Calculated properties

According to DFT-PBEsol, InNi2Sb in Pmn2_1 has an atomic volume of 16.1 Å^3/atom.
At the rev-vdW-DF2 level, GeGa2Te4 in R-3m (+1.6% biaxial strain in the (0001) plane) shows an atomic volume of 27.4 Å^3/atom.
At the DFT-PBE level, InTe2 in P-3m1 (+1% biaxial strain in the (001) plane) shows an atomic volume of 31.1 Å^3/atom.
According to DFT-PBE, SrEuO2 in P4/mmm has an atomic volume of 16.9 Å^3/atom.
In the lab, Pt (Fm-3m) shows a volume of 15.09 Å³/atom (diffraction). According to DFT (LDA), Pt in Fm-3m has an atomic volume of 14.7 Å^3/atom.
Experiment gives TaC (Fm-3m) a volume of 11.04 Å³/atom (diffraction). At the LDA+SOC level, TaC in F-43m shows an atomic volume of 13.5 Å^3/atom.
According to DFT-PBEsol, Ti3NbO8 in C2/m (+2.4% biaxial strain in the (100) plane) has an atomic volume of 10.9 Å^3/atom.
According to PET-OMat-S (machine-learned potential), As3SbSeTe5 in Cm has an atomic volume of 31.7 Å^3/atom.